Simulation summary

[r2SCAN] Ge2S3 (#14): bulk modulus = 12 GPa
[r2SCAN] Lu16Ti15SbO56 (#166): theoretical band gap = 0.84 eV
[r2SCAN+rVV10] KYSe2 (R-3m): formation energy per atom = -2.06 eV atom⁻¹
[r2SCAN] SrSn3F12 (#5): net magnetization = 0.00 μB per atom
[r2SCAN] Ta2WAu (Cmme): net magnetization = 0.00 μB per atom
[r2SCAN] CsPt2Ge2 (#69), (0 1 0)-oriented surface: γ_surf = 0.29 J/m²
[an optimally tuned hybrid (PBE-based, with a spin-orbit correction)] Be2GaPN4 (#7): theoretical Eg^dir − Eg (optimally tuned hybrid) = 0.08 eV
[r2SCAN] SrPb5Be24Hf6O42 (#157): shear modulus = 114 GPa, E = 288 GPa
[r2SCAN] LiTa3N4 (#164): shear modulus = 112 GPa, E = 286 GPa
[r2SCAN] InGa2AlO6 (P21/m), (100) surface: γ_surf = 0.63 J/m²
[r2SCAN] Ta6Co8Be15 (#225), (3 1 1)-oriented surface, no spin: γ_surf = 3.07 J/m²
[r2SCAN] NiHf11O24 (#2), no spin: formation energy per atom = -3.51 eV atom⁻¹
[r2SCAN] Hf2Sn (C2/m): net magnetization = 0.00 μB per atom
[r2SCAN+rVV10] Sr7Mg5Cd12As16 (#164): Eb (hydrogenic donor) = 1.4 meV, orbit radius of a donor electron in the hydrogenic model = 168.9 angstrom, ε_static (point-charge screening) = 30.9
[r2SCAN] Zr6Pd16In7 (#225): bulk modulus = 138 GPa
[r2SCAN+rVV10] Mg3W4Se4S4Cl6 (#143): theoretical lowest direct bandgap = 1.93 eV
[r2SCAN] cubic cesium tin trichloride: V/N = 34.5 Å³/atom [expt.: volume 33.35 Å³/atom (diffraction)]
[HSE06] Zn3Ta2O8 (#15): formation energy per atom = -2.32 eV atom⁻¹
[r2SCAN] CuMg4Zn12Be2AlTe20 (#1): formation energy per atom = -0.62 eV atom⁻¹
[QSGW with the vertex] AgCdAlTe3 (#8): QP energy gap at the vertex-corrected QSGW level = 1.71 eV, minimum direct band gap from QSGW with vertex corrections = 1.71 eV
[r2SCAN] TaSi2P2SeS (Pnma): largest local moment = 0.36 Bohr magnetons, magnetization = 0.00 T, ferromagnetic stabilization energy relative to the lowest competing magnetic order = -16 meV per magnetic atom
[r2SCAN] Li2Ba3Cu2MgGe2SiS12 (#1): shear modulus = 25 GPa, E = 63 GPa
[r2SCAN] HfGe7O16 (#3): shear modulus = 20 GPa, E = 41 GPa
[r2SCAN+rVV10] Sr2Mg2Sb2Te (#166), neutral Te monovacancy (V_Te): total magnetic moment change ΔM upon vacancy formation = 0.00 Bohr magnetons
[HSE06] Ag16Be8Ge7RuO32 (#82): net magnetization = 0.00 μB per atom
[HSE06] Li3Cu3Zn2Al6SeS13 (#1): formation energy per atom = -1.16 eV atom⁻¹
[TDDFT on the F centre (PBE0, in an embedded cluster)] fluorite-type magnesium fluoride: mean F-center absorption energy (TDDFT) = 4.32 eV, TDDFT transition energy of the lowest F-center sub-band = 4.32 eV, F-center band splitting (TDDFT) = 0.00 eV
[r2SCAN] Ac2Si2S7 (#2), neutral Si monovacancy (V_Si), Si-rich: defect formation energy = 3.03 eV
[r2SCAN] NaCu4Zn5Sn2 (#127), (0 0 1)-oriented surface: γ_surf = 0.74 J/m²
[r2SCAN] Ag2Mg29GeO32 (#65): shear modulus = 111 GPa, E = 271 GPa
[HSE06] Cs2LiAlAsP (#64): theoretical lowest direct bandgap = 2.05 eV, theoretical band-gap energy (incl. SOC) = 1.99 eV
[r2SCAN] VMo6Se8 (P1): density = 6.64 g/cm³, decomposition energy ΔEd (compound minus competing phases) = 25 meV atom⁻¹, cohesion energy = 4.55 eV atom⁻¹, D(EF) = 0.22 per eV per atom